Computed values

We ran PET-OMat-S (machine-learned potential) on Fe2PdCu (P3m1) and found that its atomic volume is 13 Å^3/atom.

We ran GGA-PBE on WAs (P63mc) and found that its atomic volume is 17 Å^3/atom.

Experimentally, LiPtGa2 (Fm-3m) has a volume of 13.87 Å³/atom (diffraction). When LiPtGa2 (Fm-3m) is calculated with MACE-MPA-0 (machine-learned potential), the atomic volume is 15 Å^3/atom.

We ran GGA-PBE on HfNbO4 (Pmn2_1) (pressurized to 2 GPa) and found that its atomic volume is 12 Å^3/atom.